Calculated properties

1. LiLaV2O7 [I-4m2], uniaxial strain ε = +2% along [110]: PBEsol+U calculated band-gap energy 0.72 eV
2. Pb2HfSnO6 [I4/m]: HSE06@PBE calculated band-gap energy 3.42 eV
3. ordered NaTa0.5Nb0.5O3 [R-3]: HSE06@PBE calculated band-gap energy 4.12 eV
4. Li2TiWO6 [R3], at a pressure of 6 GPa: HSEsol calculated band-gap energy 4.97 eV
5. cubic KTaO3: GGA-PBE calculated band-gap energy 2.22 eV [observed: band gap = 3.5 eV (n-type)]
6. wurtzite AlSb, biaxial ε_∥ = +0.75%, (0001) plane: GW (G0W0 from PBE) calculated band-gap energy 1.59 eV [observed: unstrained AlSb (F-43m): band gap = 1.6 eV (300 K)]
7. LiAlNb2O6 [Pmm2]: HSE calculated band-gap energy 0.00 eV
8. zinc-blende AlN: HSE06@PBE calculated band-gap energy 4.61 eV [observed: band gap = 5.34 eV (zinc blende, indirect)]
9. ordered Hf0.5Zr0.5Br4 [P2]: HSE06@PBE calculated band-gap energy 4.21 eV
10. h-BN [P63/mmc], +2.4% biaxial strain in the (0001) plane: GW (G0W0 from PBE) calculated band-gap energy 4.79 eV [observed: unstrained BN (P63/mmc): optical gap = 5.96 eV (deep-UV photoluminescence)]
11. ZrO2 [Pca21], -1.5% uniaxial strain along [010]: HSE06@PBE calculated band-gap energy 5.84 eV [observed: ZrO2 (phase not stated): band gap = 5.8 eV (gate oxide)]
12. CuCdSe2 [R3m], lattice fixed to that of CuZnSe2: r²SCAN calculated band-gap energy 0.00 eV